{"compound": "Pt2CuIn", "space_group": "Pmmm", "method": "PET-OMat-S (machine-learned potential)", "volume [Å³ per atom]": 15.8}
{"compound": "TaRu3B", "space_group": "Pm-3m", "method": "PBEsol", "volume [Å³ per atom]": 13.1}
{"compound": "NiZn3", "space_group": "I4/mmm", "method": "HSE06", "volume [Å³ per atom]": 13.0}
{"compound": "CaF2 (calcium difluoride)", "space_group": "Pnnm", "method": "PET-MAD-S 1.6 (machine-learned potential)", "volume [Å³ per atom]": 15.9, "experiment": "CaF2 (Fm-3m): volume 13.59 Å³/atom (diffraction)"}
{"compound": "CuSn2Sb", "space_group": "R-3m", "method": "LDA", "volume [Å³ per atom]": 22.7}
{"compound": "Hf4PtRh", "space_group": "P4/mmm", "method": "LAK", "volume [Å³ per atom]": 19.6}
{"compound": "Hg3Se2Te", "space_group": "P3m1", "method": "WC", "volume [Å³ per atom]": 31.0}
{"compound": "Ga2NAs", "space_group": "P3m1", "system": "+1% biaxial strain in the (11-20) plane", "method": "LDA", "volume [Å³ per atom]": 16.6}
{"compound": "AlGa3N3Sb", "space_group": "Cm", "method": "HSE06", "volume [Å³ per atom]": 16.9}
{"compound": "RbBiS2", "space_group": "R3m", "method": "PBEsol", "volume [Å³ per atom]": 28.1}
{"compound": "BiGeTe2", "space_group": "R-3m", "method": "optB86b-vdW", "volume [Å³ per atom]": 29.7}
{"compound": "Mg2Ga2S2Se3", "space_group": "P-3m1", "method": "rVV10", "volume [Å³ per atom]": 22.9}